When Zn$_{3}$SiSe (P3m1, No. 156) is calculated with DFT (r2SCAN), the density is 4.940 g/cm³, the mean distance to the nearest neighbour is 2.443 Å, the lattice constant a is 4.047 Å, the lattice constant c is 7.185 Å and the mean distance from the Zn site to its first shell of neighbours is 2.966 Å.
When RuCuBaYO$_{5}$ (P4mm, No. 99) (+1.6% (001) biaxial strain) is calculated with DFT (PBEsol), the strain normal to the (001) plane is -1.479 %.
When ordered GaSe$_{0.5}$S$_{0.5}$ (P-6m2, No. 187) is calculated with PBE+D3(BJ), the formation energy is -0.64 eV/atom.
We ran r2SCAN+rVV10 on titanium vanadium oxide (TiVO$_{4}$) (Cmmm, No. 65) and found that its density of states within about 0.2 eV of the Fermi level is 0.437 states/eV per atom, its spin polarisation near the Fermi level is 100 % and its largest spin moment on one atom is 1.038 μB.
We ran DFT (PBEsol) on Co3Cu3Sn2 (Pmm2) (-1.5% uniaxial strain along [010]) and found that its volume is 12.8 Å³/atom.
We ran DFT (PBEsol) on Hf$_{2}$SiNb$_{2}$N$_{5}$ (Immm, No. 71) and found that its computed band gap is 0.00 eV.
When the Ni-Pd-Cu-Sn compound Ni$_{4}$PdCuSn$_{2}$ (R-3m, No. 166) is calculated with DFT (PBEsol), the formation energy is -0.23 eV/atom.
We ran PBE0@PBE on lanthanum yttrium oxide (LaYO$_{3}$) (P3m1, No. 156) (at a pressure of 7.5 GPa) and found that its computed smallest direct gap is 6.948 eV.
When a sheet of BP is calculated with HSEsol, the electron affinity is 4.09 eV.
When the Au-Cu-Sn compound AuCu$_{3}$Sn$_{4}$ (P2/m, No. 10) is calculated with DFT (PBE), the density of states within about 0.2 eV of the Fermi level is 0.348 states/eV per atom.
When a 2D sheet of germanium monosulfide (GeS) (in the GeSe lattice) is calculated with CHGNet 0.3.0 (machine-learned potential), the lowest optical phonon at the zone centre (negative if imaginary) is -75.68 cm⁻¹.
We ran DFT (LDA) on SiTi (Fm-3m, No. 225) (-0.5% (001) biaxial strain) and found that its density of states at the Fermi level is 0.271 states/eV per atom, its mean Fermi velocity is 3.492 10⁵ m/s, its energy relative to the unstrained cell is 0.797 meV/atom and its mean in-plane stress, positive in tension is -1.685 GPa.
We ran AM05 on CuAu-ordered In$_{0.5}$Ga$_{0.5}$Sb (P-4m2, No. 115) and found that its lowest optical phonon at the zone centre (negative if imaginary) is 46.01 cm⁻¹.
We ran rigid-ion Morse (force field) on Ba2ZrSnO6 (P4/mmm) (+1% uniaxial strain along [100]) and found that its volume is 14.5 Å³/atom.
We ran DFT (LDA) on TaPtS4 (P2/m) and found that its density of states within about 0.2 eV of the Fermi level is 0.564 states/eV per atom.
When AlBaSiH (P3m1, No. 156) (-2.4% (0001) biaxial strain) is calculated with DFT (PBEsol), the volume is 19.7 Å³/atom.
When ordered ZnTe$_{0.75}$S$_{0.25}$ (P-43m, No. 215) (under biaxial strain of -2.4% in the (001) plane, other dimensions fixed) is calculated with rSCAN, the hole mass (harmonic mean over directions) is 0.256 m_e.
When Ba$_{8}$As$_{4}$OH$_{2}$ (I4/mmm, No. 139) (in the Ba$_{8}$Sb$_{4}$OH$_{2}$ lattice) is calculated with DFT (PBEsol), the bulk modulus is 25 GPa.
We ran DFT (r2SCAN) on osbornite (titanium nitride) and found that its bulk modulus is 295 GPa. Experiment gives it a bulk modulus of 325 GPa (cubic).
We ran DFT (PBEsol) on delafossite PdCoO2 (R-3m) and found that its volume is 10.1 Å³/atom.
When Ca2HfSnO6 (Fm-3m) is calculated with PBE0@PBE, the computed band gap is 5.88 eV.
We ran DFT (PBE) on silver copper chloride (AgCuCl$_{2}$) (R-3m, No. 166) (remark: doubtful: it includes the strain energy of another functional's geometry) and found that its formation energy is -0.31 eV/atom.
When WAg (Pmma) is calculated with revTPSS, the volume is 15.9 Å³/atom.
When Nb$_{2}$SiC (P4/mmm, No. 123) (-2% (001) biaxial strain) is calculated with DFT (PBE), the volume is 13.7 Å³/atom.
When B$_{2}$NSb (P-6m2, No. 187) is calculated with rev-vdW-DF2 (remark: without LO-TO splitting), the highest zone-center phonon frequency is 1039 cm-1.
When strontium iridium nickel oxide (Sr$_{2}$IrNiO$_{6}$) (I4/m, No. 87) is calculated with optB88-vdW (remark: doubtful: it includes the strain energy of another functional's geometry), the formation energy is -2.00 eV/atom.
When yttrium niobate (YNbO$_{4}$) (P2$_{1}$/c, No. 14) (+1.2% (001) biaxial strain) is calculated with DFT (r2SCAN), the volume is 13.3 Å³/atom. Measurements on unstrained YNbO4 (C2/c) find a volume of 12.22 Å³/atom (diffraction).
When the Ru-Co compound Ru$_{3}$Co (P-6m2, No. 187) (+1% (0001) biaxial strain) is calculated with DFT (PBEsol), the largest spin moment on one atom is 0.000 μB and the energy relative to the unstrained cell is 6.791 meV/atom.
We ran SevenNet-0 (machine-learned potential) on nickel diarsenide (NiAs$_{2}$) (Pa-3, No. 205) (in the PtAs$_{2}$ lattice) and found that its shear modulus (Hill average) is 23.31 GPa, its Young's modulus (Hill average) is 62.28 GPa, its elastic constant C11 is 89.43 GPa, its elastic constant C12 is 50.11 GPa, its elastic constant C44 is 26.12 GPa and its Poisson's ratio (Hill average) is 0.336.
When ordered Ge$_{0.25}$Si$_{0.75}$ (P3m1, No. 156) (under biaxial strain of +2% in the (10-10) plane, other dimensions fixed) is calculated with DFT (PBE), the lowest optical phonon at the zone centre (negative if imaginary) is 92.08 cm⁻¹.
We ran DFT (PBEsol) on ordered ZnSe$_{0.5}$Te$_{0.5}$ (P3m1, No. 156) (under +3% shear between [1-100] and [0001]) and found that its mean distance to the nearest neighbour is 2.490 Å, its shortest distance from Zn to its first shell of neighbours is 2.443 Å and its longest distance from Zn to its first shell of neighbours is 2.631 Å.
We ran DFT (LDA) on lanthanum silicide (La$_{3}$Si$_{2}$) (P4/mbm, No. 127) (at a pressure of 1 GPa) and found that its lattice constant a is 7.735 Å, its lattice constant c is 4.307 Å, its density is 6.095 g/cm³, its mean distance to the nearest neighbour is 2.839 Å, its shortest distance from La to its first shell of neighbours is 3.135 Å and its longest distance from La to its first shell of neighbours is 3.176 Å. In experiments on La3Si2 (P4/mbm) at ambient pressure, a = 7.87, c = 4.5 Å and the density is 5.633 g/cm³ (X-ray).